{"compound": "Ga4PN3", "space_group": "Cm", "method": "r2SCAN", "density of states within about 0.4 eV of the Fermi level [states/eV per atom]": 0.062, "energy of mixing from GaP and GaN in the R-3m structure [meV/atom]": 78.95}
{"compound": "rhombohedral TiZr2Hf2N5", "space_group": "R-3m, rhombohedral", "method": "rVV10", "density of states within about 0.4 eV of the Fermi level [states/eV per atom]": 0.346}
{"compound": "rock-salt TiC", "space_group": "Fm-3m", "system": "P substituting for C, 1 in 16", "method": "AM05", "density of states within about 0.4 eV of the Fermi level [states/eV per atom]": 0.187}
{"compound": "orthorhombic PtSi", "space_group": "Pnma, orthorhombic", "system": "zinc substituting for platinum, Zn doping level: 25%", "method": "PBEsol", "density of states within about 0.4 eV of the Fermi level [states/eV per atom]": 0.299}
{"compound": "ZrMo2", "space_group": "I41/amd", "system": "Sc substituting for Zr, under -0.8% of biaxial strain in the (001) plane, 12.5% Sc", "method": "PBEsol", "density of states within about 0.4 eV of the Fermi level [states/eV per atom]": 0.658}
{"compound": "tetragonal AuSrSi3", "space_group": "I4mm, tetragonal", "system": "neutral strontium vacancy defect, supercell of 25 atoms", "method": "PBE", "density of states within about 0.4 eV of the Fermi level [states/eV per atom]": 0.341}
{"compound": "orthorhombic MoNbC2", "space_group": "Pmm2, orthorhombic", "system": "neutral molybdenum vacancy defect, supercell of 32 atoms", "method": "PBEsol", "density of states within about 0.4 eV of the Fermi level [states/eV per atom]": 0.503}
{"compound": "monoclinic WGeSi", "space_group": "C2/m, monoclinic", "method": "r2SCAN", "density of states within about 0.4 eV of the Fermi level [states/eV per atom]": 0.156}
{"compound": "trigonal Ga2SrH2", "space_group": "P-3m1, trigonal", "system": "neutral gallium vacancy defect, supercell of 40 atoms", "method": "LDA", "density of states within about 0.4 eV of the Fermi level [states/eV per atom]": 0.101}
{"compound": "monoclinic Cd3SeTe2", "space_group": "C2, monoclinic", "system": "neutral copper interstitial defect, supercell of 24 atoms", "method": "PBEsol", "density of states within about 0.4 eV of the Fermi level [states/eV per atom]": 0.153}
{"compound": "W", "space_group": "Im-3m", "method": "PBE", "density of states within about 0.4 eV of the Fermi level [states/eV per atom]": 0.484, "Drude plasma energy (mean over directions) [eV]": 7.423, "resistivity times mean free path, ρλ (mean over directions) [10⁻¹⁶ Ω m²]": 8.563, "observed": "plasma energy 7 eV (infrared surface-wave interferometry); W (Im-3m): product of resistivity and mean free path 10.1 10⁻¹⁶ Ω m² (film, by Fuchs' model, Fuchs-Sondheimer fit of resistivity against thickness)"}
{"compound": "monoclinic TiZrGeSi3", "space_group": "C2, monoclinic", "method": "LAK", "density of states within about 0.4 eV of the Fermi level [states/eV per atom]": 0.329}
{"compound": "hexagonal Al2CuSiN4", "space_group": "P-6m2, hexagonal", "system": "nickel substituting for copper, 1 of 4 replaced", "method": "PBEsol", "remark": "doubtful", "density of states within about 0.4 eV of the Fermi level [states/eV per atom]": 0.205}
{"compound": "tetragonal RuZrBa2O6", "space_group": "P4/mmm, tetragonal", "method": "PBEsol", "density of states within about 0.4 eV of the Fermi level [states/eV per atom]": 0.380, "spin polarisation near the Fermi level [%]": -1.89, "largest spin moment on one atom [μB]": 0.607}
{"compound": "D03 AlCu3", "system": "platinum substituting for copper (next to 4 Al and 4 Cu), 1 of 24 replaced", "method": "PBEsol", "remark": "doubtful: the k-mesh, or the interpolation on it, may be too coarse", "density of states within about 0.4 eV of the Fermi level [states/eV per atom]": 0.265}
{"compound": "eta-carbide Mn3W3C", "method": "PBEsol", "density of states within about 0.4 eV of the Fermi level [states/eV per atom]": 0.954, "spin polarisation near the Fermi level [%]": -5.05, "largest spin moment on one atom [μB]": 0.413}
{"compound": "trigonal Cu2SSe", "space_group": "P3m1, trigonal", "method": "PBE+SOC", "density of states within about 0.4 eV of the Fermi level [states/eV per atom]": 0.357}
{"compound": "rhombohedral AlGaPSb", "space_group": "R3m, rhombohedral", "system": "carbon substituting for phosphorus, 1 of 7 replaced", "method": "PBEsol", "density of states within about 0.4 eV of the Fermi level [states/eV per atom]": 0.119}
{"compound": "rhombohedral AlLiPI", "space_group": "R3m, rhombohedral", "system": "zinc substituting for lithium, Zn doping level: 25%", "method": "LDA", "density of states within about 0.4 eV of the Fermi level [states/eV per atom]": 0.247}
{"compound": "trigonal PtHfSSe3", "space_group": "P3m1, trigonal", "system": "iodine substituting for selenium (site 1 of 3), 1 of 12 replaced", "method": "PBE+D3(BJ)", "density of states within about 0.4 eV of the Fermi level [states/eV per atom]": 0.221}
{"compound": "α-Fe", "method": "PBE", "density of states within about 0.4 eV of the Fermi level [states/eV per atom]": 0.927, "spin polarisation near the Fermi level [%]": 29.55, "largest spin moment on one atom [μB]": 2.255, "observed": "ordered moment 2.18 μB (for Fe, net of 3d and 4s parts, neutron diffraction)"}
{"compound": "tetragonal SiC", "space_group": "I4/mmm, tetragonal", "system": "at a (001) biaxial strain of +2%", "method": "PBEsol", "remark": "doubtful", "density of states within about 0.4 eV of the Fermi level [states/eV per atom]": 0.136}
{"compound": "rhombohedral TiScC2", "space_group": "R-3m, rhombohedral", "system": "hafnium substituting for scandium, Hf doping level: 14.3%", "method": "PBEsol", "density of states within about 0.4 eV of the Fermi level [states/eV per atom]": 0.380}
{"compound": "tetragonal TiCu4P2As2", "space_group": "P4/mmm, tetragonal", "method": "LDA", "density of states within about 0.4 eV of the Fermi level [states/eV per atom]": 0.554}